Simulation summary

| crystal | symmetry | case | functional | remark | result | experiment |
|---|---|---|---|---|---|---|
| cubic TiVC2 (titanium vanadium carbide) | #227 | - | r2SCAN | - | volume 9 Å³/atom | - |
| orthorhombic Zr3Ti2Si3 (zirconium titanium silicide) | #42 | (101) surface | r2SCAN | - | surface energy 1.9 J/m2 | - |
| monoclinic Bi6ThTcO8(NO3)8 | #8 | - | HSE06 | - | calculated band gap 2.5 eV | - |
| pyrochlore Y2Ge2O7 | - | - | PBE0 | - | formation energy -2.7 eV/atom | - |
| rosiaite-type PbSb2O6 | - | - | G0W0 with spin-orbit coupling | - | calculated band gap 3.9 eV | band gap = 3.54 eV (powder, UV-vis diffuse reflectance) |
| (110)-oriented cubic Sr3Y2Mo3O6N6 surface | #206 | - | r2SCAN | perhaps lowered by a distortion | surface energy 1.4 J/m2 | - |
| cubic BiAuTe (bismuth gold telluride) | #198 | (110) surface | r2SCAN | - | work function 4.8 eV | - |
| Ni3SnBi | Pnma | - | r2SCAN+rVV10 | - | magnetic moment 0.0 μB/atom | - |